Simulation summary

vdW-DF2 predicts that tolbachite (CuCl2) (space group C2/m) has a calculated smallest direct band-gap energy Eg,dir of 0.57 eV. PBE0 predicts that NiBaF4 (space group #36) has a calculated smallest direct band-gap energy Eg,dir of 7.04 eV. DD-RSH-CAM with spin-orbit coupling predicts that BiPS4 (space group #73) (r2SCAN+rVV10 optimized structure) has a calculated smallest direct band-gap energy Eg,dir of 2.16 eV. G0W0@PBE predicts that CdP4 (space group #14) (r²SCAN-relaxed geometry) has a calculated smallest direct band-gap energy Eg,dir of 1.08 eV. In the lab, CdP4 (P21/c) shows a band gap of 0.91 eV. HLE17 predicts that K2Sn2S5 (space group C2/c) (on the r2SCAN+rVV10 structure) has a calculated smallest direct band-gap energy Eg,dir of 2.00 eV. DFT (PBE) predicts that In2HgS4 (space group #227) has a calculated smallest direct band-gap energy Eg,dir of 0.53 eV. In experiments on it, the smallest direct gap is 1.75 eV (optical reflection). optB88-vdW predicts that HgCs2Cl4 (space group #62) has a calculated smallest direct band-gap energy Eg,dir of 2.72 eV. B3LYP gives minium (Pb3O4) a calculated smallest direct band-gap energy Eg,dir of 2.48 eV. DD-r2SCANH with spin-orbit coupling gives LuNaS2 (space group #166) (r²SCAN-relaxed geometry) a calculated smallest direct band-gap energy Eg,dir of 4.99 eV. DFT (PBEsol) predicts that triclinic WCuO4 (space group #2) has a calculated smallest direct band-gap energy Eg,dir of 0.65 eV. HSE06 hybrid DFT predicts that trirutile ZnSb2O6 (r²SCAN-relaxed geometry) has a calculated smallest direct band-gap energy Eg,dir of 2.77 eV. In experiments on it, the band gap is 3.35 eV (powder, UV-vis diffuse reflectance). PBE0 predicts that Y-211 (CuY2BaO5) has a calculated smallest direct band-gap energy Eg,dir of 4.57 eV. vdW-DF2 gives PbFeO4B (space group #62) a calculated smallest direct band-gap energy Eg,dir of 0.34 eV. HSEsol gives orthorhombic PdSe2 a calculated smallest direct band-gap energy Eg,dir of 1.55 eV. PBE0 gives ScSI (space group #59) a calculated smallest direct band-gap energy Eg,dir of 3.60 eV. r2SCANh gives demicheleite-(Br) (BiSBr) a calculated smallest direct band-gap energy Eg,dir of 2.91 eV. In experiments on BiSBr (Pnma), the smallest direct gap is 2.03 eV (film, photothermal deflection spectroscopy).